Calculated properties

According to r2SCAN, Li3CeBi2 (P-3m1) (remark: without LO-TO splitting) has a highest optical phonon frequency at Γ of 352 1/cm. According to r2SCAN+rVV10, Tl2PuCl6 (C2/m) (remark: has imaginary modes; without LO-TO splitting) has a highest optical phonon frequency at Γ of 304 1/cm. According to r2SCAN, ThCr2Si2-type Ir$_{2}$Si$_{2}$Y (remark: without LO-TO splitting) has a highest optical phonon frequency at Γ of 487 1/cm. According to r2SCAN+rVV10, BaIn2Se2S2 (Cccm) (remark: without LO-TO splitting) has a highest optical phonon frequency at Γ of 342 1/cm. At the r2SCAN+rVV10 level, trigonal Ag$_{2}$C$_{2}$CaO$_{6}$ (P$\bar{3}$, No. 147) (remark: has imaginary modes; without LO-TO splitting) shows a highest optical phonon frequency at Γ of 1403 1/cm. At the r2SCAN level, orthorhombic BaCoCu$_{2}$Se$_{4}$ (Ama2, No. 40) (remark: without LO-TO splitting) shows a highest optical phonon frequency at Γ of 275 1/cm. At the r2SCAN level, Y2SnF8 (C2/m) (remark: has imaginary modes; without LO-TO splitting) shows a highest optical phonon frequency at Γ of 460 1/cm. According to r2SCAN+rVV10, TlNdS2 (R-3m) (remark: without LO-TO splitting) has a highest optical phonon frequency at Γ of 261 1/cm. According to r2SCAN, KNaMoO2F4 (P4/nmm) (remark: has imaginary modes; without LO-TO splitting) has a highest optical phonon frequency at Γ of 926 1/cm. In experiments on KNaMoO2F4 (alloy, P4/nmm), the highest zone-centre phonon is 969 cm⁻¹ (ATR infrared spectroscopy). According to r2SCAN+rVV10, tetragonal Bi$_{2}$K$_{2}$MgYb (P$\bar{4}$m2, No. 115) (remark: without LO-TO splitting) has a highest optical phonon frequency at Γ of 194 1/cm. At the r2SCAN+U+rVV10 level, orthorhombic Al$_{2}$Br$_{8}$Ti (Pnnm, No. 58) (remark: without LO-TO splitting) shows a highest optical phonon frequency at Γ of 460 1/cm. According to r2SCAN+U+rVV10, cubic Br$_{6}$Cs$_{2}$MoNa (Fm$\bar{3}$m, No. 225) (remark: without LO-TO splitting) has a highest optical phonon frequency at Γ of 229 1/cm. According to r2SCAN, Co1 Na5 O2 S1 (P4/mmm) (remark: without LO-TO splitting) has a highest optical phonon frequency at Γ of 757 1/cm. According to r2SCAN+rVV10, monoclinic AgInMg$_{2}$Se$_{4}$ (Cm, No. 8) (remark: without LO-TO splitting) has a highest optical phonon frequency at Γ of 314 1/cm. At the r2SCAN level, Sr2YF8 (P-1) (remark: has imaginary modes; without LO-TO splitting) shows a highest optical phonon frequency at Γ of 450 1/cm. At the r2SCAN+rVV10 level, rhombohedral BaCaS$_{2}$ (R$\bar{3}$m, No. 166) (remark: without LO-TO splitting) shows a highest optical phonon frequency at Γ of 253 1/cm. At the r2SCAN+rVV10 level, Tl2HgSnTe4 (I-42m) (remark: without LO-TO splitting) shows a highest optical phonon frequency at Γ of 186 1/cm. According to r2SCAN, orthorhombic AlNi$_{2}$Tm$_{2}$ (Immm, No. 71) (remark: without LO-TO splitting) has a highest optical phonon frequency at Γ of 315 1/cm. At the r2SCAN level, orthorhombic Pr$_{2}$S$_{5}$Sn (Pbam, No. 55) (remark: without LO-TO splitting) shows a highest optical phonon frequency at Γ of 334 1/cm. According to r2SCAN+rVV10, orthorhombic Bi$_{2}$CsCuS$_{4}$ (Cmc2$_{1}$, No. 36) (remark: without LO-TO splitting) has a highest optical phonon frequency at Γ of 306 1/cm. According to r2SCAN, Al2Se3 (Cc) (remark: without LO-TO splitting) has a highest optical phonon frequency at Γ of 425 1/cm. At the r2SCAN level, monoclinic As$_{2}$Ba$_{2}$Mg$_{2}$O (C2/m, No. 12) (remark: without LO-TO splitting) shows a highest optical phonon frequency at Γ of 569 1/cm. According to r2SCAN, orthorhombic BaO$_{6}$Ta$_{2}$ (Pmma, No. 51) (remark: has imaginary modes; without LO-TO splitting) has a highest optical phonon frequency at Γ of 879 1/cm. At the r2SCAN+rVV10 level, Bi1 H1 O6 Se2 (Cmc2_1) (remark: without LO-TO splitting) shows a highest optical phonon frequency at Γ of 3696 1/cm.